Calculated properties

As measured, HfSe2 (1T, P-3m1) has a smallest direct gap of 2.02 eV (reflectivity). Within DD-r2SCANH, HfSe2 (hafnium(IV) selenide) (space group I-42d, tetragonal) is found to have a theoretical direct band gap of 3.528 eV. Within r2SCAN, RaAg2Cl6 (space group Immm, orthorhombic) is found to have a mean density of states in a window of roughly ±0.2 eV centred on E_F of 0.324 states/eV per atom, a polycrystalline shear modulus in the Voigt-Reuss-Hill approximation of 9.53 GPa, an E_VRH of 26.13 GPa, a ν (Hill average) of 0.371, a polycrystalline longitudinal elastic wave velocity v_l of 3.258 km s⁻¹ and an isotropic aggregate V_S of 1.477 km s⁻¹.